Computed values

Mo [Im-3m]
functional: PBE+SOC
DOS within ~0.2 eV of E_F: 0.621 states/eV per atom
mean magnitude of the group velocity on the Fermi surface: 7.812 10⁵ m/s
intraband plasma frequency ω_p (isotropic average): 8.469 eV
ρ × λ (directional average): 6.130 10⁻¹⁶ Ω m²
experimental value: plasma energy 7.5 eV; Mo (Im-3m): product of resistivity and mean free path 7.7 10⁻¹⁶ Ω m² (film, 295 K, by Fuchs' model, Fuchs-Sondheimer fit of resistivity against thickness)

InAl3P4 [I-42m]
functional: PET-OMAD-S (machine-learned potential)
G_VRH: 37.88 GPa
VRH Young's modulus: 97.84 GPa
c11: 111.5 GPa
c12: 61.62 GPa
c13: 61.56 GPa
c33: 111.2 GPa

wurtzite carborundum, under biaxial strain of -2.25% in the (10-10) plane, other dimensions fixed
functional: GFN1-xTB (tight binding)
remark: without LO-TO splitting
highest phonon wavenumber at q = 0 (without LO–TO splitting): 776 cm⁻¹
experimental value: unstrained SiC (3C (zinc blende), F-43m): highest zone-centre phonon 797.5 cm⁻¹ (292 K, FTIR reflectance)

calcia (CaO)
functional: LDA
hole effective mass (harmonic mean over directions): 0.818 mₑ